Compound  Symmetry  Case  Method  Remark  Result  lab value
rhombohedral Ba2N (dibarium nitride)  R-3m, #166  (11-20) surface, d_slab = 9.8 Å  LDA  -  E_surf 0.7 J/m²  -
Sn3H  -  free-standing 2D crystal  PBE  doubtful  near-Fermi-level density of states (DOS, window half-width ≈ 0.2 eV) 0.015 states/eV per atom  -
half-Heusler lanthanum platinum bismuthide  -  -  PBEsol  -  computed E_gap 0.0 eV  -
hexagonal YSi2 (yttrium disilicide)  P6/mmm, #191  (11-20) surface, d_slab = 4.1 Å  PBEsol  -  E_surf 1.1 J/m²  -
ordered GeSe0.5S0.5  -  free-standing 2D crystal  HSEsol  doubtful: it includes the strain energy of another functional's geometry  enthalpy of mixing from the two-dimensional end members GeSe and GeS of the same structure type 3.649 meV/atom  -
rock-salt PbSe  Fm-3m  (001) surface, 9.3 Å film  MACE-MPA-0 (machine-learned potential)  -  E_surf 0.2 J/m²  -
alpha-germanium(II) telluride  R3m, #160  -  SCAN  -  computed Eg^dir 0.446 eV  -
monoclinic In2Ga4PSbAs4  Pm, #6  -  PBE  -  formation energy per atom -0.3 eV per atom  -
orthorhombic ScTaRu2Si2  Pmn21, #31  -  r2SCAN+rVV10  doubtful: it includes the strain energy of another functional's geometry  formation energy per atom -0.8 eV per atom  -
MgO  F-43m  neutral H interstitial, 32-atom cell, O-rich  SevenNet-0 (machine-learned potential)  -  E_f 0.9 eV  -
TaMoS4  P-6m2  As substituting for S (next to 3 Mo), 1 in 16  PBE+D3(BJ)  doubtful  near-Fermi-level density of states (DOS, window half-width ≈ 0.4 eV) 0.462 states/eV per atom  -
ZrTiSi4  Pmmn  (010) surface, 7.2 Å film  LDA  -  E_surf 1.9 J/m²  -
monoclinic ordered MoS1.5Se0.5  Cm, #8  -  r2SCAN  -  computed Eg^dir 1.566 eV  -
hexagonal Lu (lutecium)  P63/mmc, #194  (11-20) surface, d_slab = 5.2 Å  r2SCAN  -  vacuum work function 3.0 eV  Lu (P63/mmc): work function = 3.3 eV (experimental value quoted from Michaelson's 1977 compilation)
tetragonal ordered Al0.5In0.5  P4/mmm, #123  -  PBE  -  average volume per atom 22 A^3/atom  -
orthorhombic ordered Zr0.5Ti0.5Si (010) surface  Pmn21, #31  d_slab = 6.7 Å  PBE  -  vacuum work function 2.7 eV  -
GaAlSe3  R32  -  PBE  -  compression modulus 69 GPa  -
tetragonal PtPdSi  I-4m2, #119  -  PBEsol  -  lattice constant a 4.022 Å; lattice parameter c 5.625 Å  -
TaS2 (tantalum disulphide)  -  neutral S-on-Ta antisite defect in a sheet, 36-atom supercell  LDA  -  vacuum work function 5.4 eV  -
CsCl-type rubidium iodide (110) surface  Pm-3m, #221  d_slab = 18.5 Å  HSE06  -  ionization potential (IP) 5.6 eV  RbI (Fm-3m): ionisation energy = 7.3 eV (photoemission threshold)
monoclinic ordered PtGe0.5Si0.5  P21/m, #11  -  PBE  doubtful: it includes the strain energy of another functional's geometry  formation energy per atom -0.6 eV per atom  -
monoclinic Al5GaP2As3Sb  Cm, #8  -  PET-MAD-S 1.6 (machine-learned potential)  -  aggregate compressional wave velocity VP 5.716 km/s; transverse wave speed cT in a polycrystalline solid 3.275 km/s; θD from elastic constants 380.3 K  -
trigonal ScYAlN3 (11-20) surface  P3m1, #156  d_slab = 9.5 Å  MACE-MPA-0 (machine-learned potential)  -  E_surf 1.7 J/m²  -
hexagonal Co6MoSi6 (10-11) surface  P6/mmm, #191  d_slab = 3.7 Å  PBE  -  E_surf 2.0 J/m²  -